Crystal; Space group; System; Functional; Remark; Static permittivity; measured
ilmenite NaNbO3; -; -1% biaxial strain in the (0001) plane; r2SCAN; -; 13.8; unstrained NaNbO3 (perovskite, Pbcm): static permittivity 350
LiLa2CuO2Se2; P-4m2; on the lattice of LiLa2CuO2S2; r2SCAN; -; 15.1; -
HfSn2O6; Cm; -; PBEsol; -; 12.9; -
tetragonal LaYO2H2; No. 115; -; r2SCAN; -; 16.5; -
RbK3Zn2As2H2; Pm; -2.4% uniaxial strain along [001]; r2SCAN; -; 9.0; -
trigonal RbLiGeF6; No. 149; +3.6% shear strain between [0001] and [1-100]; r2SCAN; -; 4.9; -
triclinic YAlIn2F8; No. 2; -; PBEsol; -; 17.7; -
defect chalcopyrite CdAl2S4; I-4; -; PBEsol; -; 8.2; -
Ca3WO6; P21/c; -; r2SCAN; -; 23.9; static permittivity 15.3 (polycrystal, microwave dielectric measurement)
rhombohedral RbLaIn2Cl6; No. 146; +1.6% biaxial strain in the (10-10) plane; PBEsol; -; 12.3; -
tetragonal HfZr2PbO8; No. 121; at 2.5 GPa; PBEsol; -; 57.4; -
CsYHgF6; P312; -1% uniaxial strain along [0001]; r2SCAN; -; 6.9; -
Li2AlRhO4; P2/m; -; r2SCAN; -; 15.1; -
tetragonal FrGaO2; No. 122; -; PBEsol; -; 13.8; -
monoclinic CaGa2SiP3N; No. 8; -; r2SCAN; doubtful; 14.9; -
SrMgAsO4F; C2/c; -; PBEsol; -; 10.1; -